Computed values

Al8 As1 P7 in R3m by PBEsol -> volume 20.7 Å³ per atom
3C-SiC in F-43m, +1.5% biaxial strain in the (111) plane by GAM -> energy relative to the unstrained cell 7.894 meV/atom, mean in-plane stress, positive in tension 8.344 GPa
S1 Se5 Sn3 in P3m1, at 2 GPa by r2SCAN+D3(BJ) -> volume 24.2 Å³ per atom
S1 Se5 Zr3 in P3m1, at 1 GPa by HSE06+D3(BJ) -> volume 22.8 Å³ per atom
Be1 Te2 Zn1 in Pmc21 by GW (G0W0@PBE) -> computed band gap 2.49 eV
CaAl2Te4 in P4/nbm, -1% biaxial strain in the (001) plane by HSE06 -> computed band gap 1.97 eV
K2TeBr4I2 in I4/m, -1.5% biaxial strain in the (001) plane by r²SCAN -> energy relative to the unstrained cell 0.841 meV/atom, mean in-plane stress, positive in tension -0.254 GPa
MgScPtAg in F-43m by M06-SX -> density of states within about 0.2 eV of the Fermi level 0.419 states/eV per atom, mean Fermi velocity 8.201 10⁵ m/s
anti-CdI2-type Ti2O in P-3m1 by PBEsol+U -> lowest optical phonon at the zone centre (negative if imaginary) 176.6 cm⁻¹
Fe6 Si1 Zn1 in P4/mmm by r²SCAN -> energy of formation -0.07 eV per atom
K2 S1 Se1 in P63mc, +1.5% biaxial strain in the (0001) plane by r²SCAN -> volume 32.6 Å³ per atom
zinc-blende aluminum phosphide, +1.2% uniaxial strain along [111] by GFN1-xTB (tight binding) -> volume 21.7 Å³ per atom
Au1 Cu1 I4 Rb1 Tl1 in C2 by PBEsol -> lowest optical phonon at the zone centre (negative if imaginary) 19.53 cm⁻¹
Pt2 S1 Se5 Ta1 in P3m1, at 1 GPa by rVV10 -> volume 21.6 Å³ per atom
Hf3PtS3Se5 in P3m1, +1% biaxial strain in the (0001) plane by rVV10 -> lowest optical phonon at the zone centre (negative if imaginary) 16.51 cm⁻¹
boron sulfide in Cmc21 by r2SCAN+D3(BJ) (remark: without LO-TO splitting) -> top optical phonon 726 cm⁻¹
zinc-blende GaSb in F-43m, +2% biaxial strain in the (001) plane, other dimensions held by r2SCAN+D4 -> energy relative to the unstrained cell 8.493 meV/atom, mean in-plane stress, positive in tension 2.287 GPa
Bi1 Hg1 Na1 S4 in I-4 by r²SCAN -> density 4.393 g/cm³, mean distance to the nearest neighbour 2.523 Å, lattice constant a 6.577 Å, lattice constant c 9.803 Å, mean distance from the Bi site to its 4 nearest neighbours 2.465 Å
calcium arsenide in P-3m1 by PBE0 -> computed smallest direct gap 2.498 eV
Y4NiCu3 in P4/mmm, on the lattice of Sc4NiCu3 by optB86b-vdW -> computed band gap 0.00 eV
C4 Mo1 Nb2 W1 in Cm by r²SCAN -> density of states within about 0.2 eV of the Fermi level 0.500 states/eV per atom
MgCd4Se5 in R3m, -2.4% biaxial strain in the (0001) plane by PBEsol -> computed band gap 0.68 eV
Al2 Bi3 In1 in Imm2 by PBEsol -> volume 33.8 Å³ per atom
Pb6SSe5 in C2/m by PET-OMat-S (machine-learned potential) (remark: without LO-TO splitting) -> top optical phonon 159 cm⁻¹
F6 Mg1 Pd1 in Fm-3m by HLE17 -> computed smallest direct gap 1.832 eV
Cu2 Nb1 in I4/mmm, on the lattice of NbPt2 by PBEsol (remark: without LO-TO splitting) -> top optical phonon 187 cm⁻¹
As1 Ga1 In1 P1 in R3m by r2SCAN+D3(BJ)-ATM -> volume 24.3 Å³ per atom
Pt2 Rh1 Ta3 in P4/mmm by TM -> density of states within about 0.2 eV of the Fermi level 0.629 states/eV per atom
sodium ozonide in Imm2 by r²SCAN -> volume 12.3 Å³ per atom [measured: volume 13.33 Å³/atom (diffraction)]
Ca1 Ga1 Ir2 Y1 in Imm2, +1.5% shear strain between [001] and [100] by OFR2 -> density of states within about 0.2 eV of the Fermi level 0.534 states/eV per atom, energy relative to the unstrained cell 0.756 meV/atom, shear stress 0.717 GPa
Au9 Cd1 In2 in P-3m1 by MACE-MPA-0 (machine-learned potential) -> volume 18.8 Å³ per atom
As1 F5 O1 Rb2 in I4mm, -0.5% biaxial strain in the (110) plane by HSE06 -> computed band gap 5.47 eV